First-principles data

Formula, Space group, lab value, Functional, Remark, Result
SrIn2Al2, Imm2, -, PBE+SOC, doubtful: it includes the strain energy of another functional's geometry, enthalpy of formation -0.24 eV per atom
α-stannous pyrophosphate, -, "Sn2P2O7 (P-1): volume = 15.01 Å³/atom (93 K, diffraction)", PBEsol, -, atomic volume 15.1 Å3/atom